Simulation summary

At the DFT-r2SCAN level, tetragonal VReMn in I4mm, tetragonal shows a mean atomic volume of 13.6 Å^3/atom.
According to DFT-r2SCAN, cubic Ta3VC4 in Pm-3m, cubic (treated as non-magnetic) has a shear elastic modulus of 229 GPa and an elastic modulus of 558 GPa.
According to DFT-r2SCAN, orthorhombic La2CrO6 in Ccce, orthorhombic has a net magnetization of 0.00 Bohr magnetons per atom.
At the r2SCAN0 level, rhombohedral Li2CaMgF6 in R3, rhombohedral shows a mean atomic volume of 10.8 Å^3/atom.
At the DFT-r2SCAN level, VCrB3 in Cmcm shows an enthalpy of formation of -0.64 eV per atom.
According to DFT-PBE, orthorhombic W4ZnB4 in Immm, orthorhombic has a mean atomic volume of 10.9 Å^3/atom.
At the DFT-r2SCAN level, YCuAl in P-62m shows an incompressibility of 88 GPa.
According to r2SCAN+rVV10, Sc2SnF8 in Cmc21 has an enthalpy of formation of -3.75 eV per atom.
According to an optimally tuned hybrid (PBE-based, with a spin-orbit correction), trigonal RbSc(SO4)2 in P-3c1, trigonal has an excess of the minimum direct energy gap over E_g as predicted by the optimally tuned hybrid of 0.04 eV.
According to DFT-r2SCAN, La5AgTi2O7S5 in Pnma has a net magnetization of 0.00 Bohr magnetons per atom.
According to DD-r2SCANH with spin-orbit coupling, Ba2Be2SnO6 in R-3m has a theoretical bandgap of 6.15 eV.
According to DFT-PBE, Sm2O3 in P-3m1 (remark: 4f moments left out) has a net magnetization of 0.00 Bohr magnetons per atom.
According to DFT-PBE, Zr3Fe in Cmcm has a theoretical bandgap of 0.00 eV.
At the DFT-HSE06 level, orthorhombic rubidium peroxide in Cmce, orthorhombic shows a theoretical bandgap of 3.65 eV.
According to DFT-PBE, monoclinic Pb3OF4 in C2, monoclinic has an enthalpy of formation of -2.03 eV per atom.
According to r2SCAN+rVV10, trigonal AgUCl4 in P3, trigonal has a maximum local magnetic moment of 2.74 μB, a saturation magnetic polarisation J_s of 0.09 T and an energy by which FM order is favored over the best competing order of -3 meV per magnetic atom.
According to the Hubbard-I limit (on PBEsol, with multiplets scaled to measurement), SmBi2 in Cmcm has a position of the empty 4f level relative to E_F of 0.40 eV and a valency of the lanthanide ion within Hubbard-I of 3.
At the DFT-PBE level, tetragonal HgIn2Te4 in I-42m, tetragonal shows a density of 6.00 g/cc, a formation energy ΔE_cp relative to the most competing phases of 132 meV/atom and an E_coh of 2.24 eV per atom. As measured, HgIn2Te4 (defect chalcopyrite (uncertain), I-4) has a density of 6.3 g/cm³.
At the DFT-r2SCAN level, RbZnScF6 in P42/mmc (no spin) shows an enthalpy of formation of -3.43 eV per atom.
At the DFT-r2SCAN level, rhombohedral Li4MgAs2 in R3m, rhombohedral shows a net magnetization of 0.00 Bohr magnetons per atom.
According to PBE0, orthorhombic beryllium carbonate in Pna2_1, orthorhombic has a theoretical bandgap of 8.75 eV.
According to r2SCANh, ThNH in F-43m has an enthalpy of formation of -1.50 eV per atom.
At the DFT-r2SCAN level, rhombohedral Lu2MgHfO6 in R3, rhombohedral shows an enthalpy of formation of -3.62 eV per atom.
At the DFT-r2SCAN level, monoclinic Mn3B10 in P2/m, monoclinic shows an enthalpy of formation of -0.23 eV per atom.
According to DFT-r2SCAN, monoclinic Li4SiO3(O2) in P2_1/m, monoclinic has an enthalpy of formation of -2.19 eV per atom.
At the DFT-r2SCAN level, gamma-MoC in P-6m2 shows an enthalpy of formation of -0.14 eV per atom. As measured, it has a formation enthalpy of -8.4 kJ/mol (simple hexagonal, 298 K).
According to DFT-HSE06, trigonal Na2Al2Ti3O9 in P-3m1, trigonal has a theoretical minimum direct band gap of 0.98 eV.
At the DFT-r2SCAN level, tetragonal GaNbTe in I4/mmm, tetragonal shows a theoretical bandgap of 0.00 eV.
According to TASK, monoclinic CsLiF2 in C2/c, monoclinic has a theoretical energy difference ΔE_g between the smallest direct and fundamental band gaps in TASK of 0.03 eV.
At the DFT-PBE level, RhSn4 in I4/mmm shows a mean atomic volume of 25.2 Å^3/atom.
At the DFT-r2SCAN level, orthorhombic HfCoNi2Be2 in Cmmm, orthorhombic shows a net magnetization of 0.00 Bohr magnetons per atom.
At the DFT-PBE level, CoSi3BP4 in P1 shows a net magnetization of 0.00 Bohr magnetons per atom.